Computed values

Compound & Symmetry & Case & measured & Method & Volume [Å³ per atom] \\
\hline
Sm3Cu3Sb4 & I-43d, no. 220 & - & - & r2SCAN+rVV10 & 22.2 \\
ordered Cs0.5Rb0.5MnZnAs2 & C222, no. 21 & - & - & r²SCAN & 25.5 \\
Ba2Fe2GeO7 & P21, no. 4 & - & - & r2SCAN+U & 16.4 \\
CdBe3Se4 & I-42m, no. 121 & - & - & r2SCAN+rVV10 & 19.6 \\
Bi8Mo7Se14S12 & P1, no. 1 & - & - & r2SCAN+rVV10 & 24.8 \\
ordered Ge0.5Si0.5SbAs & Pnma, no. 62 & - & - & r²SCAN & 28.4 \\
Sr2ZnGe3(PO4)6 & P1, no. 1 & - & - & r²SCAN & 12.3 \\
Mg4Fe7Cr(SO4)8F8 & P-1, no. 2 & - & - & r2SCAN+U & 12.1 \\
Mn2Ni3Bi4 & P42/m, no. 84 & - & - & r²SCAN & 21.0 \\
Na2SnO3 & C2/c & - & - & r²SCAN & 12.0 \\
Ge2ClF3 & P212121 & - & - & r2SCAN+rVV10 & 18.4 \\
Li2Sr2Mg2SiTe3 & Pm, no. 6 & - & - & r²SCAN & 28.7 \\
MnRhTe4 & P2/m, no. 10 & - & - & r²SCAN & 25.5 \\
NaTaN2 & P41212, no. 92 & - & - & r²SCAN & 15.8 \\
CsKYSc8Zr5N16 & P2/m, no. 10 & - & - & r²SCAN & 12.9 \\
Sc6B8NF & P3m1, no. 156 & - & - & r²SCAN & 10.8 \\
L21 NdAg2In & - & - & volume = 21.84 Å³/atom (diffraction) & r²SCAN & 22.2 \\
Ac2MgGeO6 & C2/m, no. 12 & - & - & HSE & 12.2 \\
KCa4Ni4Ru8P12 & Cmmm, no. 65 & - & - & r²SCAN & 17.5 \\
Mg3RuO4 & I-43m, no. 217 & - & - & r²SCAN & 9.5 \\
MgSnGeO4 & Pnma, no. 62 & spin-unpolarized & - & r2SCAN+rVV10 & 15.3 \\
WRe & P21/m, no. 11 & spin-unpolarized & - & r²SCAN & 15.4 \\
YAl2 & P63/mmc, no. 194 & - & - & r²SCAN & 20.2 \\
SnGeO3 & R-3, no. 148 & - & - & GGA-PBEsol & 14.9 \\